At the DFT-PBEsol level, Rh4 W1 [I4/mmm] shows a formation energy of -0.08 eV per atom.

At the DFT-PBEsol level, CaHe2SnF6 [Fm-3m] shows a formation energy of -2.45 eV per atom.

According to WC, Cs2SnGeF2Br4 [Pm] has a formation energy of -1.69 eV per atom.

According to RPA@PBEsol, moly disilicide (MoSi₂) [P4/mmm] (remark: doubtful: it includes the strain energy of another functional's geometry) has a formation energy of -0.03 eV per atom. Measurements on MoSi2 (I4/mmm) find a formation enthalpy of -137.1 kJ/mol (298 K, combustion calorimetry).

According to AM05, Ir3 Ti5 [P4/mmm] has a formation energy of -0.73 eV per atom.

According to DFT-PBEsol, Cd2 Mg1 Pd3 Zn2 [Immm] has a formation energy of -0.43 eV per atom.

According to PET-OMat-S (machine-learned potential), ZrPdSi2 [R-3m] has a formation energy of -0.61 eV per atom.

At the DFT-HSE06 level, Al5 Cu2 [C2/m] shows a formation energy of -0.04 eV per atom.

At the TM level, Ga1 N1 Ti2 [R3̄m] shows a formation energy of -1.25 eV per atom.

At the vdW-DF-cx level, YScSn [P4/nmm] shows a formation energy of -0.73 eV per atom.

At the r2SCAN+D3(BJ)-ATM+SOC level, Ge2 La2 Ta1 Zr1 [Immm] shows a formation energy of -0.63 eV per atom.

At the DFT-PBEsol level, Cs1 I4 In2 Rb1 [C2] shows a formation energy of -1.09 eV per atom.